alpha-silicon nitride, -1% biaxial strain parallel to (0001); PBE; calculated direct gap Eg,dir: 4.935 eV; vs expt.: unstrained Si3N4 (P31c): optical gap 5.6 eV (powder, diffuse reflectance edge)
Bi4Se3Te3 in P2/m; HSEsol; calculated direct gap Eg,dir: 0.482 eV
ZnNa2Br4 in #62, -2.25% biaxial strain parallel to (001); HSE06@PBE; calculated direct gap Eg,dir: 4.977 eV
VTaO5 in #10, pressurized to 5 GPa; HSE06; calculated direct gap Eg,dir: 2.276 eV
Y2CdSe4 in Fd-3m, at 1 GPa; LDA; calculated direct gap Eg,dir: 0.367 eV
AlFeO3 in #155, pressurized to 4 GPa; PBEsol; calculated direct gap Eg,dir: 0.732 eV
InGaO3 in #155, -0.75% axial strain in the [0001] direction; HSE06@PBE; calculated direct gap Eg,dir: 3.413 eV; vs expt.: unstrained InGaO3 (β-Ga2O3 type, C2/m): band gap 3.3 eV (approximate)
BiInPI, nanosheet; HSE06 (remark: doubtful: the gap is so narrow that the bands may be crossed or inverted); calculated direct gap Eg,dir: 0.056 eV
Al3GaO6 in #146, +1.5% biaxial strain parallel to (0001); GW (G₀W₀@PBE); calculated direct gap Eg,dir: 7.352 eV; vs expt.: Al3GaO6 (alloy, R-3c): band gap 7.88 eV (film, XPS energy-loss onset)
Sc2YN3 in #123, -0.75% biaxial strain parallel to (100); HSE06; calculated direct gap Eg,dir: 0.853 eV
GaSb (gallium antimonide) in #166; LAK (remark: doubtful: the gap is so narrow that the bands may be crossed or inverted); calculated direct gap Eg,dir: 0.074 eV; vs expt.: GaSb (sphalerite, F-43m): band gap 0.72 eV (at Γ)
beta-germanium(IV) nitride in #176; PBE0+D3(BJ); calculated direct gap Eg,dir: 4.040 eV